Q: What does GGA-PBEsol give for trigonal Ga2BP3 [P3m1]?
A: The bulk elastic modulus is 100 GPa.

Task: estimate the GGA-PBEsol result for hexagonal close-packed metallic silver (+3% strain along the [1-100] axis, no transverse cell relaxation) (remark: without LO-TO splitting).
Answer: highest Γ-point phonon frequency 169 1/cm

Task: estimate the GGA-PBEsol result for TiMoN [R3m] (on the lattice of TiMoC).
Answer: ab-plane ρ × λ 11.82 10⁻¹⁶ Ω m² and product of resistivity and electron mean free path along the c direction 12.59 10⁻¹⁶ Ω m²

Q: What does GGA-PBEsol give for tetragonal YBi2O4F [P4/mmm] (remark: doubtful)?
A: The hole effective mass (harmonic mean over directions) is 0.876 m0.

Q: What does GGA-PBEsol give for bcc elemental lithium (biaxial ε∥ = -1.5%, (111) plane)?
A: The resistivity ρ at 300 K is 11.4 μΩ cm.
In experiments on unstrained Li (bcc, Im-3m), the resistivity is 8.5 μΩ cm (273 K, limit for highest purity, annealed).

Task: estimate the LDA result for white tin (elemental tin) (at 2 GPa).
Answer: lowest zone-centre optic mode frequency (negative when imaginary) 47.83 1/cm

Q: What does GGA-PBEsol give for cubic RuWMo2 [Fm-3m]?
A: The elastic Debye temperature θD is 363.7 K.

Q: What does GGA-PBEsol give for InN (indium mononitride) (biaxial ε∥ = -0.8%, (0001) plane)?
A: The C44 is 46.01 GPa, the total energy per atom referenced to zero strain is 1.609 meV per atom, the average in-plane stress (tensile positive) is -2.054 GPa, the ν_VRH is 0.332, the longitudinal acoustic velocity (polycrystalline average) is 5.524 km s⁻¹ and the shear sound speed (polycrystalline) is 2.772 km s⁻¹.
Experiment gives InN (P63mc) a C44 of 55 GPa (film, grazing-incidence inelastic x-ray scattering).

Task: estimate the r²SCAN result for trigonal Ag2Ga3 [P-3m1].
Answer: density of states N(E) averaged over approximately EF ± 0.2 eV 0.348 states/eV per atom, C11 74.02 GPa, C12 84.18 GPa, C13 61.51 GPa, C33 82.91 GPa and C44 -3.36 GPa

Task: estimate the PBEsol on HSE06 bands with spin–orbit coupling result for Sc2GaN3 [I4/mmm] (-1.5% uniaxial strain along [001]).
Answer: orientation-averaged electron mobility at 300 K 185.4 cm²/Vs, electron mobility along the stress direction at 300 K 21.30 cm²/Vs, electron mobility μe at 300 K averaged over directions normal to the stress axis 267.4 cm²/Vs, directionally averaged hole mobility at 300 K 132.5 cm²/Vs, μp (∥ stress, 300 K) 83.17 cm²/Vs and μp (⊥ stress, avg., 300 K) 157.2 cm²/Vs

Task: estimate the GGA-PBEsol result for rock-salt titanium(IV) carbide (remark: without LO-TO splitting).
Answer: highest Γ-point phonon frequency 541 1/cm

Q: What does r²SCAN give for alpha-NiS [P63/mmc] (at 5 GPa)?
A: The resistivity ρ at 300 K is 37.1 μΩ cm.

Q: What does GGA-PBEsol give for AlBN2 [R3m] (+1.6% biaxial strain in the (0001) plane, other dimensions held)?
A: The calculated VBM–CBM gap is 3.08 eV.

Task: estimate the GGA-PBEsol result for trigonal Ga3N2P [P3m1].
Answer: formation energy -0.29 eV per atom

Task: estimate the GGA-PBEsol result for hexagonal ZnCu [P6_3/mmc].
Answer: volume per atom 12.4 Å³ per atom
As measured, ZnCu (Pm-3m) has a volume of 12.77 Å³/atom (diffraction).

Q: What does GGA-PBEsol give for A15 Ti3Sb?
A: The ρ_calc is 6.448 g/cc, the average distance from each atom to its closest neighbor is 2.652 Å, the unit cell dimension a is 5.151 Å and the mean bond length between the Ti site and its 14 nearest neighbours is 2.993 Å.
When it is measured, a = 5.218 Å (diffraction).